Computed values

GGA-PBE gives NiCo2RuSi8 (R3m, rhombohedral) (-2% uniaxial strain parallel to [1-100]) an average volume per atom of 13.4 Å3/atom.

BLYP gives ScCs3Cl6 (Fm-3m, cubic) an average volume per atom of 38.6 Å3/atom. In the lab, it shows a volume of 34.44 Å³/atom (293 K, diffraction).